{"compound": "wurtzite MgO", "space_group": "#186", "system": "uniaxially strained by +1.6% along [0001]", "method": "r2SCAN", "mean atomic volume [Å^3/atom]": 12, "experiment": "unstrained MgO (Fm-3m): volume = 9.34 Å³/atom (300 K, diffraction)"}
{"compound": "AlInAsSb", "space_group": "#156", "method": "PBE+D3", "mean atomic volume [Å^3/atom]": 29}
{"compound": "Ta₂HfC₃", "space_group": "#139", "system": "uniaxially strained by +0.8% along [100]", "method": "MACE-MPA-0 (machine-learned potential)", "mean atomic volume [Å^3/atom]": 12}
{"compound": "diopside (MgCaSi₂O₆)", "system": "(001) plane strained biaxially by +2%", "method": "PET-OMat-S (machine-learned potential)", "mean atomic volume [Å^3/atom]": 12, "experiment": "unstrained MgCaSi2O6 (C2/c): volume = 10.98 Å³/atom (diffraction)"}
{"compound": "Ru₂CaBaO₆", "space_group": "#121", "method": "PBEsol", "mean atomic volume [Å^3/atom]": 12}
{"compound": "InAuMg₂", "space_group": "#25", "system": "(010) plane strained biaxially by -1%", "method": "PBE", "mean atomic volume [Å^3/atom]": 21}
{"compound": "In₄ZnMgO₈", "space_group": "#216", "method": "PBE", "mean atomic volume [Å^3/atom]": 13}
{"compound": "D022 Al₃Ti", "method": "PBEsol", "mean atomic volume [Å^3/atom]": 16}
{"compound": "Cd₂SnSe₃", "space_group": "#139", "method": "PET-OMAD-S (machine-learned potential)", "mean atomic volume [Å^3/atom]": 24}
{"compound": "GeTiO₃", "space_group": "#148", "system": "(0001) plane strained biaxially by -1%", "method": "vdW-DF2", "mean atomic volume [Å^3/atom]": 15}
{"compound": "C15 Co₂Lu", "method": "PBE", "mean atomic volume [Å^3/atom]": 15, "experiment": "volume = 15.06 Å³/atom (diffraction)"}
{"compound": "GeSiN₂O", "space_group": "#8", "system": "(001) plane strained biaxially by +1%", "method": "CHGNet 0.3.0+D3(BJ) (machine-learned potential)", "mean atomic volume [Å^3/atom]": 13}
{"compound": "VMn₂P₂O₉", "space_group": "#108", "method": "PBE+U", "mean atomic volume [Å^3/atom]": 14}
{"compound": "SnPbCs₂Br₆", "space_group": "#123", "system": "uniaxially strained by +2.4% along [100]", "method": "CHGNet 0.3.0 (machine-learned potential)", "mean atomic volume [Å^3/atom]": 43}
{"compound": "calcite-type CoCO₃", "method": "PBE", "mean atomic volume [Å^3/atom]": 10, "experiment": "volume = 9.37 Å³/atom (diffraction)"}
{"compound": "MoVO₅", "space_group": "#85", "method": "PBEsol", "remark": "doubtful", "mean atomic volume [Å^3/atom]": 14, "experiment": "volume = 13.30 Å³/atom (diffraction)"}
{"compound": "Al₂PtTi", "space_group": "#225", "system": "uniaxially strained by +0.5% along [110]", "method": "EAM (force field)", "mean atomic volume [Å^3/atom]": 16}
{"compound": "chalcopyrite ZnGeP2", "space_group": "I-42d", "system": "-3% biaxial strain in the (001) plane", "method": "PET-MAD-S 1.6 (machine-learned potential)", "mean atomic volume [Å^3/atom]": 19, "experiment": "unstrained ZnGeP2 (I-42d): volume = 20.05 Å³/atom (diffraction)"}
{"compound": "TiZrPb₂O₆", "space_group": "#38", "method": "SevenNet-l3i5 (machine-learned potential)", "mean atomic volume [Å^3/atom]": 14}
{"compound": "LaLuSc2O6", "space_group": "P-3m1", "method": "r2SCAN", "mean atomic volume [Å^3/atom]": 14}
{"compound": "NiCu", "space_group": "P-6m2", "method": "WC", "mean atomic volume [Å^3/atom]": 11}
{"compound": "ZnTe", "space_group": "F-43m", "system": "-1.5% biaxial strain in the (001) plane", "method": "PBE+D3", "mean atomic volume [Å^3/atom]": 28, "experiment": "unstrained ZnTe (F-43m): volume = 28.08 Å³/atom (diffraction)"}
{"compound": "WCoSr₂S₆", "space_group": "#225", "system": "external pressure of 2 GPa", "method": "PET-OMat-S (machine-learned potential)", "mean atomic volume [Å^3/atom]": 20}
{"compound": "GaIn₃Se₃S", "space_group": "#156", "system": "(0001) plane strained biaxially by -1.5%", "method": "PBE+D3(BJ)", "mean atomic volume [Å^3/atom]": 27}